DFT results

1. AlInScY (P4mm): HSE06 K_0 68 GPa
2. AgMgCa4 (P4/mmm): r2SCAN+SOC N(E) within ~0.2 eV of E_F 0.898 states/eV per atom
3. FeMg2H6 (Fm-3m), at 5 GPa: GGA-PBEsol (remark: doubtful) hole effective mass m_h* harmonically averaged over directions 6.993 m_e
4. Eu2NiPdZn2Al4 (Amm2): r²SCAN magnetization M 1.4 Bohr magnetons per atom
5. CdS (P63mc), at 6 GPa: Stillinger-Weber (force field) average volume per atom 23 Å³ per atom; vs observed: CdS (F-43m) at ambient pressure: volume 24.81 Å³/atom (diffraction)
6. ordered AlAs0.25Sb0.75 (P3m1): PET-OMat-S (machine-learned potential) Voigt–Reuss–Hill shear modulus 29.24 GPa, Young's modulus E in the Hill approximation 73.72 GPa, C11 92.46 GPa, C12 34.96 GPa, C13 24.32 GPa, C33 109.9 GPa
7. Li7O2Cl3 (I4/mmm), at 6 GPa: HSE06 calculated lowest direct band-gap energy E_dir 6.918 eV
8. ordered Si0.5Ge0.5 (R-3m): GGA-PBEsol minimum optical phonon frequency ω_min at the Γ point (imaginary modes negative) 54.30 cm-1
9. In2La3 (Immm), (010) plane strained biaxially by -2.4%: HSE06 calculated E_g 0.0 eV
10. CdZnBa4As4 (Cm): PET-OMat-S (machine-learned potential) (remark: doubtful: this method may have relaxed the cell to another structure than the given one) minimum optical phonon frequency ω_min at the Γ point (imaginary modes negative) 44.88 cm-1
11. In4PN2Sb (Pm): vdW-DF3-opt1 N(E) within ~0.2 eV of E_F 0.161 states/eV per atom
12. Be3HgS3Se (R3m), uniaxially strained by -2% along [11-20]: HSE06 calculated E_g 2.1 eV
13. AlAgCo2 (P3m1): GGA-PBEsol K_0 154 GPa
14. Cu2HgTe2 (Pmmn): HSE06 calculated E_g 0.0 eV
15. SbFeO3 (Pm): r²SCAN (remark: not the ground state; doubtful) hole effective mass m_h* harmonically averaged over directions 1.378 m_e
16. ScYS3 (C2/m): optPBE-vdW formation energy from the elements -2.1 eV per atom